Formula, Space group, Case, Theory, Remark, Result, experiment
MgZnO2, R-3m, -, r2SCAN, -, heat of formation -2.3 eV/atom, -
Pb3Ge2Si, P3m1, under an applied pressure of 1 GPa, WC, -, density of states within about 0.2 eV of the Fermi energy 0.152 states/eV per atom, -
vacancy-ordered double perovskite potassium hexachlorotitanate, -, -, PBE, -, cell volume per atom 26 Å3/atom, volume 26.08 Å³/atom (diffraction)
LuScSi2O7, C2, -, PBE, doubtful, directionally averaged hole effective mass (harmonic mean) 3.053 m0, -
Zn2SeTe, P-4m2, -, PBEsol, -, lowest optical-branch frequency at the BZ center (negative for an imaginary mode) 58.55 cm^-1, -
MoReTe4, P-6m2, -, PBEsol, doubtful: it includes the strain energy of another functional's geometry, heat of formation 0.0 eV/atom, -
NaAg2SbS4, I-42m, -, LDA, -, computed E_g^dir 0.532 eV, -
NaCl-type lanthanum monotelluride, -, -, LDA, -, bulk modulus B_0 67 GPa, bulk modulus 60.6 GPa
MgTaNbO6, P42nm, -, PBE, -, computed VBM–CBM gap 2.6 eV, -
Hf2ZrTiN4, Cm, (001) in-plane biaxial strain of +0.8%, PBE, -, lattice parameter along the a axis 10.61 Å; b 3.206 Å; lattice parameter c 5.487 Å; crystal density 9.973 g/cm3; mean distance to the closest neighbouring atom 2.225 Å; shortest Zr nearest-neighbour distance 2.239 Å, -
rutile HfO2, P42/mnm, -, MACE-MPA-0+D3(BJ) (machine-learned potential), -, bulk modulus B_0 218 GPa, "HfO2 (PbCl2 type, Pnma): bulk modulus 340 GPa"
Bi2Se3 (bismuth selenide), -, atomically thin sheet, r2SCAN, -, mean 2D Young's modulus 26.96 N/m, -
B2 TiRu, Pm-3m, "+1.6% biaxial strain in the (110) plane, other dimensions held", r2SCAN, without LO-TO splitting, highest phonon wavenumber at q = 0 (without LO–TO splitting) 215 cm^-1, -
Fe3Co2Ni, Cmmm, (001) in-plane biaxial strain of -2%, PBE, -, density of states within about 0.2 eV of the Fermi energy 0.915 states/eV per atom; spin polarization near the Fermi level -70.38 %; maximum local spin moment 2.720 Bohr magnetons; strain energy 1.721 meV per atom; average in-plane stress (tensile positive) -1.355 GPa, -
BaNaZn2Ge2, P-6m2, -, PBE, -, crystal density 4.992 g/cm3; mean distance to the closest neighbouring atom 2.817 Å; lattice parameter along the a axis 4.453 Å; lattice parameter c 8.452 Å; Na-site bond length averaged over the 12 nearest neighbours 3.153 Å, -
Ta2Ti2CN3, Cm, -, PBEsol, -, crystal density 9.015 g/cm3; mean distance to the closest neighbouring atom 2.045 Å; lattice parameter along the a axis 10.56 Å; b 3.560 Å; lattice parameter c 6.185 Å; β (conventional cell) 125.8 °, -